r2SCAN meta-GGA predicts that Ge-site Ga (GaGe) in α-GeTe [R3m, rhombohedral] (1/16 substitution) has an a-axis lattice constant of 4.176 Å, a lattice constant c of 11.06 Å, an average of the 6 shortest interatomic distances from the doping site of 3.038 Å and a relative change in mean atomic volume of -0.622 %.
SevenNet-l3i5 (machine-learned potential) predicts that rhombohedral YGa3O6 [R3, rhombohedral] has a volume per atom of 11.1 Å³/atom.
PET-MAD-S 1.6+D3(BJ) (machine-learned potential) gives Ga8Al2As3PSb6 [P1] a bulk elastic modulus of 59 GPa.
LDA+SOC gives a two-dimensional (2D) nanosheet of orthorhombic GeS [Pnma, orthorhombic] (1 monolayer) an E_vac − E_VBM of 5.23 eV. As measured, GeS (orthorhombic (GeS-type, Pnma)) has an ionisation energy of 5.7 eV (photoemission).
MACE-MPA-0 (machine-learned potential) predicts that the rhombohedral WMoN(11-20) surface [R3m, rhombohedral] (5.7 Å thick) has a surface energy σ of 2.22 J m-2.
PET-OMat-S (machine-learned potential) gives orthorhombic Ti3MoN2 [Imm2, orthorhombic] a lowest zone-center optical phonon frequency (negative if imaginary) of 156.1 cm⁻¹.
DFT (PBEsol) predicts that S-site As (AsS) (4-fold site) in a sheet of HfS3 (with 8.33% arsenic) has a computed gap between the highest occupied and lowest unoccupied levels of 0.000 eV.
DFT (PBEsol) predicts that neutral Al on the P site (AlP) in tetragonal AlPS4 [I-4, tetragonal] (30 atoms per supercell) has a cell spin magnetic moment of 1.999 Bohr magnetons and a maximum atom-resolved spin moment of 0.229 Bohr magnetons.